Simulation summary

With SevenNet-l3i5 (machine-learned potential), we obtain for cubic O6Pb2RuTa (space group Fm-3m) (remark: without LO-TO splitting) a highest-frequency Γ mode without LO–TO splitting of 824 cm⁻¹.

As measured, Si2W (I4/mmm) has a highest zone-centre phonon of 450 cm⁻¹ (film, Raman scattering). Calculations on tetragonal Si2W with PBE (remark: without LO-TO splitting) yield a highest-frequency Γ mode without LO–TO splitting of 434 cm⁻¹.

Calculations on rhombohedral AlO3Sc (space group R3c) with RPBE (remark: without LO-TO splitting) yield a highest-frequency Γ mode without LO–TO splitting of 673 cm⁻¹.

Calculations on monoclinic BGa5P6 (space group Cm) with GFN1-xTB (tight binding) (remark: without LO-TO splitting) yield a highest-frequency Γ mode without LO–TO splitting of 484 cm⁻¹.

Experimentally, InN (F-43m) has a highest zone-centre phonon of 457 cm⁻¹ (film, Raman scattering). Calculations on cubic InN ((001) biaxial strain, ε∥ = -4.5%, ε⊥ = 0) with PET-OMAD-S+D3(BJ) (machine-learned potential) (remark: without LO-TO splitting) yield a highest-frequency Γ mode without LO–TO splitting of 564 cm⁻¹.

As measured, Cl6Rb2Te (Fm-3m) has a highest zone-centre phonon of 300 cm⁻¹ (powder, Raman). Calculations on vacancy-ordered double perovskite Cl6Rb2Te (space group Fm-3m) with PBE (remark: without LO-TO splitting) yield a highest-frequency Γ mode without LO–TO splitting of 277 cm⁻¹.

Experiment gives CrSi2 (P6422) a highest zone-centre phonon of 456 cm⁻¹ (the highest Raman-active mode, at 295 K, by Raman spectroscopy, on a single crystal). With PBEsol, we obtain for hexagonal CrSi2 (space group P6422) (remark: without LO-TO splitting) a highest-frequency Γ mode without LO–TO splitting of 483 cm⁻¹.

Calculations on orthorhombic HfMoN2 (space group Pmm2) with SevenNet-0 (machine-learned potential) (remark: without LO-TO splitting) yield a highest-frequency Γ mode without LO–TO splitting of 579 cm⁻¹.

With SevenNet-l3i5 (machine-learned potential), we obtain for tetragonal AgCuIrRu (space group P4mm) (remark: without LO-TO splitting) a highest-frequency Γ mode without LO–TO splitting of 241 cm⁻¹.

With PET-MAD-S 1.6 (machine-learned potential), we obtain for trigonal C4PdPtRb4 (space group P-3m1) (-3% equibiaxial strain in (0001)) (remark: without LO-TO splitting) a highest-frequency Γ mode without LO–TO splitting of 1808 cm⁻¹.

Calculations on trigonal CdTe2Zn (space group P3m1) ([11-20] axis strained by +1.5%, remaining dimensions unchanged) with bond-order (force field) (remark: without LO-TO splitting) yield a highest-frequency Γ mode without LO–TO splitting of 222 cm⁻¹.

With PBEsol, we obtain for monoclinic O7ScSi2Y (space group C2) (remark: without LO-TO splitting) a highest-frequency Γ mode without LO–TO splitting of 1053 cm⁻¹.